DFT results

- TaIrSn (F-43m): DFT-r2SCAN clamped-ion permittivity ε_∞ computed with the r2SCAN functional 16.67
- defect chalcopyrite CdGa₂S₄ (I-4), Zn on the Ga site: the study of a defect (r2SCAN+rVV10, against HSE06's band edges, with one trapped carrier's self-interaction removed) defect formation energy E_f (E_F at midgap, most favorable chemical potentials) 0.51 eV
- Cd₂SCl₂ (P-3m1): r2SCAN+rVV10 mean atomic volume 22.8 Å³ per atom
- Mg₃ZnO₄ (I4/mmm), ion: Mn2+, site: Mg: r2SCAN+U, scaled to measurement r²SCAN+U emission energy E_em of Mn²⁺ 1.70 eV
- Sn₃Br₄F₈(100) surface (P2₁/c): band alignment in G0W0 (on r2SCAN's bands) ionization energy (G0W0) 9.44 eV, depth of the G0W0 conduction band minimum below the vacuum level at the most stable surface 4.97 eV
- AgBi5Nb4O18 (Pmc21), (100) surface: DFT-r2SCAN surface energy 1.00 J m⁻²
- TlCuMg₁₇Cd₅S₂₄(221) surface (P1): DFT-r2SCAN surface energy 0.61 J m⁻²
- FeHfN₂ (P3m1): DFT-r2SCAN heat of formation -1.06 eV/atom
- Rh₄Pd₂Be₅(010) surface (Cmmm): RPBE DFT (RPBE) adsorption energy for O* -0.47 eV, DFT (RPBE) adsorption energy for N* -0.08 eV, RPBE adsorption energy of N relative to that of O 0.38 eV
- MgZn2O3 (Immm): DFT-r2SCAN heat of formation -2.02 eV/atom
- ZrTiZn₄ (F-43m): DFT-r2SCAN G 73 GPa, E-modulus 181 GPa
- Hg₄Zn₃BeSe₈ (P222₁): r2SCAN+rVV10 net spin moment 0.00 μ_B/atom
- moganite (SiO₂): DFT-HSE06 calculated minimum direct energy gap 7.96 eV [lab value: SiO2 (P42/mnm): optical gap 8.75 eV (single crystal, 290 K, optical absorption threshold)]
- KLa₂Sb₃O₁₁ (Pn-3): DFT-r2SCAN mean atomic volume 13.3 Å³ per atom
- Ca₂ThIr₂ (I4/mmm): DFT-r2SCAN heat of formation -0.56 eV/atom
- K₃GaV₂O₈ (C2): DFT-r2SCAN compression modulus 32 GPa